Q: What does r2SCAN+rVV10 give for Ta10Te5Se14 (R3)?
A: The theoretical band gap is 0.00 eV.

Q: What does HSEsol give for K2Ba2(O2)3 (C2/m)?
A: The theoretical band gap is 4.18 eV.

Task: estimate the r2SCAN+rVV10 result for Y4GeSe8 (F-43m).
Answer: theoretical band gap 0.00 eV

Task: estimate the HSE06 hybrid DFT result for monoclinic Zn6Ba5Li5K5Rb2GeF36 (Cm).
Answer: theoretical band gap 5.46 eV

Q: What does HSE06 hybrid DFT give for triclinic Al5Ag3S9 (P1)?
A: The theoretical band gap is 2.92 eV.

Task: estimate the r2SCAN meta-GGA result for hexagonal Al12O17 (P6_3mc).
Answer: theoretical band gap 3.38 eV

Task: estimate the HSE06 hybrid DFT result for tetragonal Al3SbP2 (I-4m2).
Answer: theoretical band gap 1.60 eV

Task: estimate the r2SCAN meta-GGA result for orthorhombic Hf31NiO64 (Cmm2).
Answer: theoretical band gap 1.64 eV

Q: What does r2SCAN+rVV10 give for tetragonal AlHg8SbSi2Te16 (P-4)?
A: The theoretical band gap is 0.00 eV.

Task: estimate the HSE06 hybrid DFT result for orthorhombic GaTm3O6 (Cmc2_1) (remark: 4f levels left out).
Answer: theoretical band gap 5.31 eV

Q: What does r2SCAN meta-GGA give for Ta6Au3N2 (P63/mcm)?
A: The theoretical band gap is 0.00 eV.

Task: estimate the HSE06 hybrid DFT result for PbGe4O10 (Pnnm).
Answer: theoretical band gap 2.40 eV

Task: estimate the r2SCAN+rVV10 result for orthorhombic CdSe2 (Pnnm).
Answer: theoretical band gap 0.35 eV

Task: estimate the r2SCAN+rVV10 result for trigonal TiAg2S3 (P3).
Answer: theoretical band gap 0.94 eV

Task: estimate the HSE06 hybrid DFT result for phenacite-type Ge3N4.
Answer: theoretical band gap 3.62 eV

When PbCa2O4 (Pbam) is measured, the optical gap is 2.94 eV (from a Tauc plot, at an unstated temperature, by diffuse reflectance, on a powder).
Task: estimate the HSE06 hybrid DFT result for cubic PbCa2O4 (Fd-3m).
Answer: theoretical band gap 2.34 eV

Task: estimate the r2SCANh result for triclinic InZn8Cu15Si8Te16S16 (P1).
Answer: theoretical band gap 1.26 eV

Q: What does r2SCAN meta-GGA give for BaSrHfSnO6 (F-43m)?
A: The theoretical band gap is 4.88 eV.

Q: What does r2SCANh give for triclinic TcW7Lu15PbO48 (P1)?
A: The theoretical band gap is 1.40 eV.

Task: estimate the HSE06 hybrid DFT result for cubic TaIrBa2O6 (Fm-3m).
Answer: theoretical band gap 3.30 eV

Q: What does HSE06 hybrid DFT give for rhombohedral NbMgLaBaO6 (R3)?
A: The theoretical band gap is 5.11 eV.

Task: estimate the r2SCAN meta-GGA result for tetragonal Ag4Ti5 (P4/nmm).
Answer: theoretical band gap 0.00 eV

Q: What does r2SCANh give for monoclinic Al5In6Cu12TlS24 (C2)?
A: The theoretical band gap is 1.50 eV.

Task: estimate the HSE06 hybrid DFT result for Li2C2 (Cmce).
Answer: theoretical band gap 4.65 eV

Task: estimate the an optimally tuned hybrid with spin-orbit coupling result for orthorhombic CuSr2LiAs2 (Pmmn).
Answer: theoretical band gap 1.33 eV

Q: What does HSE06 hybrid DFT give for triclinic HfTa5O23P4F3 (P-1)?
A: The theoretical band gap is 4.39 eV.

Task: estimate the r2SCAN meta-GGA result for orthorhombic GeSi2O6 (Pnma).
Answer: theoretical band gap 4.71 eV

Q: What does HSE06+D3 give for rhombohedral Bi2Mg2Ba (R-3m)?
A: The theoretical band gap is 0.55 eV.

Measurements on ScVO4 (I41/amd) find an optical gap of 3.49 eV (77 K, lowest band of the luminescence excitation spectrum).
Task: estimate the HSE06 hybrid DFT result for scheelite-type ScVO4 (I41/a).
Answer: theoretical band gap 3.98 eV

Task: estimate the HSE06 hybrid DFT result for cubic KSbF6.
Answer: theoretical band gap 7.79 eV

Q: What does r2SCAN+rVV10 give for triclinic ZnCd4HgTe2Se4 (P1)?
A: The theoretical band gap is 0.81 eV.

Task: estimate the r2SCAN meta-GGA result for rhombohedral PbAl3CdAs5 (R3m) (remark: without spin-orbit coupling).
Answer: theoretical band gap 0.05 eV